When Ca4Al4P4CN3 [I4mm, No. 107] is calculated with SevenNet-l3i5 (machine-learned potential) (remark: without LO-TO splitting), the top optical phonon is 820 cm-1.

We ran vdW-DF-cx on Sn2PbCdSe4 [Cmmm, No. 65] (remark: without LO-TO splitting) and found that its top optical phonon is 147 cm-1.

When C22H12Te4 [P-1, No. 2] is calculated with PET-OMat-S+D3(BJ) (machine-learned potential) (remark: without LO-TO splitting), the top optical phonon is 3124 cm-1.

When Sc3In2N5 [Immm] (+3% biaxial strain in the (100) plane, other dimensions held) is calculated with r²SCAN (remark: without LO-TO splitting), the top optical phonon is 578 cm-1.

We ran PET-OMat-S (machine-learned potential) on Ag3TiF7 [Cm, No. 8] (remark: without LO-TO splitting) and found that its top optical phonon is 574 cm-1.

When In4AlP2Sb3 [Imm2, No. 44] is calculated with PET-MAD-S 1.6 (machine-learned potential) (remark: without LO-TO splitting), the top optical phonon is 354 cm-1.

We ran rVV10 on C6H4S4 [P21/c] (at 4.5 GPa) (remark: without LO-TO splitting) and found that its top optical phonon is 3172 cm-1.

We ran PBEsol on H4PbAsCl3 [R3, No. 146] (remark: without LO-TO splitting) and found that its top optical phonon is 2248 cm-1.

When Ta8Pt [I4/mmm, No. 139] is calculated with SevenNet-0 (machine-learned potential) (remark: without LO-TO splitting), the top optical phonon is 134 cm-1.

When VIrCoGe [P4mm] is calculated with HSE06 (remark: without LO-TO splitting), the top optical phonon is 348 cm-1.

We ran PET-OMat-S (machine-learned potential) on Fe6CoPt2Ni3 [P4mm, No. 99] (remark: without LO-TO splitting) and found that its top optical phonon is 270 cm-1.

We ran PBEsol on Mg3PbH2 [Cmcm, No. 63] (remark: without LO-TO splitting) and found that its top optical phonon is 1241 cm-1.

When GeGaBiSe [P3m1, No. 156] is calculated with BEEF-vdW (remark: without LO-TO splitting), the top optical phonon is 259 cm-1.

We ran PET-OMAD-S (machine-learned potential) on V3In [Cmcm, No. 63] (remark: doubtful: it relaxed to a cell whose proportions differ from the given one's by over 8%; without LO-TO splitting) and found that its top optical phonon is 293 cm-1.

We ran PBEsol on Cs2Li4ReO6 [P-3m1, No. 164] (remark: without LO-TO splitting) and found that its top optical phonon is 742 cm-1.

We ran MACE-MPA-0 (machine-learned potential) on KAuSe [P4/nmm, No. 129] (remark: without LO-TO splitting) and found that its top optical phonon is 132 cm-1.

We ran r²SCAN on RbAgSiCl6 [P312] (remark: without LO-TO splitting) and found that its top optical phonon is 395 cm-1.

When SrHgAs [P-6m2, No. 187] is calculated with PBEsol (remark: without LO-TO splitting), the top optical phonon is 157 cm-1.

When Ca2Ag2Ni7Au [Pm, No. 6] is calculated with MACE-MPA-0 (machine-learned potential) (remark: without LO-TO splitting), the top optical phonon is 251 cm-1.

We ran PBEsol on 87R-SiC [R3m] (remark: without LO-TO splitting) and found that its top optical phonon is 948 cm-1. In the lab, SiC (3-layer polytype, F-43m) shows a highest zone-centre phonon of 795 cm⁻¹ (Raman).

We ran SevenNet-0 (machine-learned potential) on ScCuO3 [R-3c] (remark: without LO-TO splitting) and found that its top optical phonon is 570 cm-1.

When Ce2Rh3Al [R-3m, No. 166] is calculated with r²SCAN (remark: without LO-TO splitting), the top optical phonon is 374 cm-1.

When ScIn2YN4 [Pmm2, No. 25] is calculated with PBEsol (remark: without LO-TO splitting), the top optical phonon is 602 cm-1.

When Ta3Nb4 [I4/mmm, No. 139] is calculated with PBEsol (remark: without LO-TO splitting), the top optical phonon is 208 cm-1.

We ran PBEsol on MnPtCoSn [F-43m, No. 216] (remark: without LO-TO splitting) and found that its top optical phonon is 197 cm-1.

When C7H10O5 [P2_1, No. 4] (at 3 gigapascals) is calculated with rVV10 (remark: without LO-TO splitting), the top optical phonon is 3132 cm-1.

We ran PBEsol on LaAg2BiO2Se2 [P4mm, No. 99] (remark: without LO-TO splitting) and found that its top optical phonon is 413 cm-1.

We ran PBEsol on Ce2S2Te [P-3m1, No. 164] (remark: without LO-TO splitting) and found that its top optical phonon is 267 cm-1.

We ran SevenNet-l3i5 (machine-learned potential) on TaNbNi [P4/nmm, No. 129] (remark: without LO-TO splitting) and found that its top optical phonon is 236 cm-1.

We ran rev-vdW-DF2 on InPS2Se2 [P1] (remark: without LO-TO splitting) and found that its top optical phonon is 495 cm-1.

When CrPt4NiP [P4/mmm, No. 123] is calculated with PET-OMat-S (machine-learned potential) (remark: without LO-TO splitting), the top optical phonon is 333 cm-1.

We ran MACE-MPA-0 (machine-learned potential) on LiCuSO4 [I-4, No. 82] (remark: without LO-TO splitting) and found that its top optical phonon is 983 cm-1.